Benchmark for Yb4As2O (I4/mmm)

Lattice constant a
- calculated, hybrid DFT (HSE06): 4.475 Å
- expt.: 4.562 Å

Lattice constant c
- calculated, hybrid DFT (HSE06): 15.2 Å
- expt.: 15.44 Å